Al, (001) plane strained biaxially by -1.5% by DFT (r2SCAN) (remark: doubtful: the k-mesh, or the interpolation on it, may be too coarse) → resistivity from phonons at 300 K (in the basal plane) 1.937 μΩ cm, resistivity from phonons at 300 K (along c) 1.917 μΩ cm, electron-phonon coupling constant λ 0.347, electrons' mean free path at 300 K 30.12 nm; vs measured: unstrained Al (Fm-3m): resistivity 2.82 μΩ cm (bulk), resistivity 2.8 μΩ cm (bulk value), electron–phonon coupling constant 0.4
Ti2AlC MAX phase (P63/mmc), under 10 GPa by DFT-PBEsol → resistivity from phonons at 300 K (in the basal plane) 7.354 μΩ cm, resistivity from phonons at 300 K (along c) 27.24 μΩ cm, electron-phonon coupling constant λ 0.147, electrons' mean free path at 300 K 17.17 nm; vs measured: Ti2AlC (211 MAX phase, P63/mmc) at ambient pressure: resistivity 36 μΩ cm (300 K); Ti2AlC (P63/mmc) at ambient pressure: resistivity 22.6 μΩ cm (298 K, electrical conductivity)
bcc Ta, (001) plane strained biaxially by +1% by DFT (r2SCAN) → resistivity from phonons at 300 K (in the basal plane) 15.19 μΩ cm, resistivity from phonons at 300 K (along c) 14.50 μΩ cm, electron-phonon coupling constant λ 1.043, electrons' mean free path at 300 K 3.266 nm; vs measured: unstrained Ta (Im-3m): electron–phonon coupling constant 0.65; unstrained Ta (body-centered cubic, Im-3m): resistivity 13.5 μΩ cm (293 K)
NbSiC2 (P3m1) by DFT (r2SCAN) (remark: doubtful) → resistivity from phonons at 300 K (in the basal plane) 155.2 μΩ cm, resistivity from phonons at 300 K (along c) 124.8 μΩ cm, electron-phonon coupling constant λ 2.225, electrons' mean free path at 300 K 0.982 nm
LaS (P63/mmc) by DFT-PBEsol → resistivity from phonons at 300 K (in the basal plane) 51.24 μΩ cm, resistivity from phonons at 300 K (along c) 28.86 μΩ cm, electron-phonon coupling constant λ 0.432, electrons' mean free path at 300 K 5.531 nm; vs measured: LaS (Fm-3m): resistivity 25 μΩ cm (295 K); LaS (cubic, Fm-3m): resistivity 25 μΩ cm
RuIr (P-3m1) by DFT-PBEsol → resistivity from phonons at 300 K (in the basal plane) 7.648 μΩ cm, resistivity from phonons at 300 K (along c) 9.248 μΩ cm, electron-phonon coupling constant λ 0.416, electrons' mean free path at 300 K 7.248 nm
TiZrN2 (P-6m2) by DFT (r2SCAN) → resistivity from phonons at 300 K (in the basal plane) 31.02 μΩ cm, resistivity from phonons at 300 K (along c) 12.18 μΩ cm, electron-phonon coupling constant λ 0.385, electrons' mean free path at 300 K 7.926 nm
bcc Rb, (111) plane strained biaxially by +1.6% by DFT (r2SCAN) → resistivity from phonons at 300 K (in the basal plane) 5.892 μΩ cm, resistivity from phonons at 300 K (along c) 5.517 μΩ cm, electron-phonon coupling constant λ 0.109, electrons' mean free path at 300 K 46.84 nm; vs measured: unstrained Rb (bcc, Im-3m): resistivity 13.1 μΩ cm (298 K), resistivity 12 μΩ cm (298 K)
purple gold (AuAl2), (001) plane strained biaxially by -1% by DFT (r2SCAN) → resistivity from phonons at 300 K (in the basal plane) 6.001 μΩ cm, resistivity from phonons at 300 K (along c) 5.844 μΩ cm, electron-phonon coupling constant λ 0.347, electrons' mean free path at 300 K 18.51 nm; vs measured: unstrained AuAl2 (Fm-3m): resistivity 8 μΩ cm; unstrained AuAl2 (face-centred cubic, Fm-3m): resistivity 7.9 μΩ cm
AlB2-type YB2 by DFT (r2SCAN) → resistivity from phonons at 300 K (in the basal plane) 14.16 μΩ cm, resistivity from phonons at 300 K (along c) 15.65 μΩ cm, electron-phonon coupling constant λ 0.413, electrons' mean free path at 300 K 9.730 nm; vs measured: resistivity 39 μΩ cm (single crystal, in the basal plane, 293 K), resistivity 39 μΩ cm (298 K)
ordered Ta0.5Nb0.5Co3 (P-6m2) by DFT-PBEsol → resistivity from phonons at 300 K (in the basal plane) 13.17 μΩ cm, resistivity from phonons at 300 K (along c) 9.820 μΩ cm, electron-phonon coupling constant λ 0.201, electrons' mean free path at 300 K 8.959 nm
HfB2 (P6/mmm), same cell size and shape as TiB2 by DFT (r2SCAN) → resistivity from phonons at 300 K (in the basal plane) 2.802 μΩ cm, resistivity from phonons at 300 K (along c) 3.639 μΩ cm, electron-phonon coupling constant λ 0.110, electrons' mean free path at 300 K 72.00 nm; vs measured: unstrained HfB2 (hexagonal, P6/mmm): resistivity 9 μΩ cm
Ru2Al3 (I4/mmm) by DFT-PBEsol → resistivity from phonons at 300 K (in the basal plane) 6.719 μΩ cm, resistivity from phonons at 300 K (along c) 22.52 μΩ cm, electron-phonon coupling constant λ 0.165, electrons' mean free path at 300 K 21.41 nm
D022 TiAl3 (I4/mmm), at 6 GPa by DFT (r2SCAN) → resistivity from phonons at 300 K (in the basal plane) 8.059 μΩ cm, resistivity from phonons at 300 K (along c) 8.713 μΩ cm, electron-phonon coupling constant λ 0.156, electrons' mean free path at 300 K 18.01 nm; vs measured: TiAl3 (I4/mmm): resistivity 20 μΩ cm (film, approximate value)
NaAlGe (P4/nmm) by DFT-PBEsol (remark: doubtful) → resistivity from phonons at 300 K (in the basal plane) 83.50 μΩ cm, resistivity from phonons at 300 K (along c) 2069 μΩ cm, electron-phonon coupling constant λ 0.350, electrons' mean free path at 300 K 6.229 nm; vs measured: resistivity 300 μΩ cm (anti-PbFCl type, tetragonal, single crystal, in the basal plane, 300 K, four-terminal resistivity)
HfZr2C3 (I4/mmm), same cell size and shape as HfTa2C3 by DFT-PBEsol → resistivity from phonons at 300 K (in the basal plane) 9.789 μΩ cm, resistivity from phonons at 300 K (along c) 9.636 μΩ cm, electron-phonon coupling constant λ 0.136, electrons' mean free path at 300 K 33.83 nm